Benchmark for green phase BaDy2CuO5

Volume: calculated: r²SCAN+D3 13.47 Å³/atom; PBE0 13.62 Å³/atom; RPBE 14.5 Å³/atom; r²SCAN 13.62 Å³/atom; r²SCAN+rVV10 13.45 Å³/atom; GGA-PBE 14.01 Å³/atom; r²SCAN+U 13.64 Å³/atom; r²SCAN+D4 13.52 Å³/atom; BLYP 14.61 Å³/atom; B3LYP 14.14 Å³/atom; LDA 12.93 Å³/atom; GGA-PBEsol 13.36 Å³/atom; HSE 13.62 Å³/atom; r²SCANh 13.55 Å³/atom | experiment: 13.73 Å³/atom (diffraction)
Static dielectric constant: calculated: r²SCAN and PBEsol+U 18.3; BLYP 24.5; RPBE 25.3; r²SCAN+D4, with PBEsol+U's ε∞ 18; r²SCAN+D3, with PBEsol+U's ε∞ 17.7; LDA 21.3; revPBE+D3 20.6; PBE+D3 20.8; revPBE 24.5; GGA-PBEsol 21.1 | experiment: 14.9 (ceramic, at 10.56 GHz)